Calculations on coesite (SiO2) with r²SCAN yield an atomic volume of 11.5 A^3/atom. Experimentally, it has a volume of 12.71 Å³/atom (diffraction).
With HSE06 with spin–orbit coupling, we obtain for In0.3125Ga0.6875As0.75Sb0.25/AlAs0.3125Sb0.6875 on InP(001) a ΔEc (AlAs0.3125Sb0.6875 relative to In0.3125Ga0.6875As0.75Sb0.25) of 0.740 eV, a ΔEv (In0.3125Ga0.6875As0.75Sb0.25 relative to AlAs0.3125Sb0.6875) of 0.0884 eV, a calculated Eg(In0.3125Ga0.6875As0.75Sb0.25) of 0.495 eV and a calculated Eg(AlAs0.3125Sb0.6875) of 1.32 eV.
With HSE06 with spin–orbit coupling, we obtain for In0.3125Ga0.6875As0.125Sb0.875/AlAs0.3125Sb0.6875 on GaSb(001) a ΔEc (AlAs0.3125Sb0.6875 relative to In0.3125Ga0.6875As0.125Sb0.875) of 0.508 eV, a ΔEv (In0.3125Ga0.6875As0.125Sb0.875 relative to AlAs0.3125Sb0.6875) of 0.526 eV, a calculated Eg(In0.3125Ga0.6875As0.125Sb0.875) of 0.333 eV and a calculated Eg(AlAs0.3125Sb0.6875) of 1.37 eV.
With r²SCAN+rVV10, we obtain for La10Si8O3(10-10) (P6/mmm) covered by W(110) (Im-3m) an ideal work of separation (W_sep) of 3.07 J m-2, a shortest interfacial contact distance of 2.51 Å and a ΔΦ (W relative to La10Si8O3) of 2.08 eV.
With r²SCAN+rVV10 with HSE06 band edges, we obtain for a film of LaOBr(001) (P4/nmm) on Mg3NF3(100) (Pm-3m) a ΔEv (LaOBr relative to Mg3NF3) of -2.91 eV and a ΔEc (LaOBr relative to Mg3NF3) of -3.36 eV.
Calculations on a (213) slab of T2-Ta5SiB2 with r²SCAN yield a γ_surf of 3.19 J m-2.
With r²SCAN+rVV10 with HSE06 band edges, we obtain for Fm-3m NbC(100) on Fm-3m MgO(100), fit 2 (remark: this method failed a lab check: a barrier's change between two metals on one substrate) an n-type Schottky barrier of 3.22 eV and a p-type Schottky barrier of 3.47 eV.
Calculations on Al(100) (Fm-3m) deposited on Y2Si2O7(110) (C2/m) with r²SCAN+rVV10 with HSE06 band edges (remark: this method failed a lab check: a barrier's change between two metals on one substrate) yield an n-type Schottky barrier of 1.62 eV and a p-type Schottky barrier of 4.99 eV.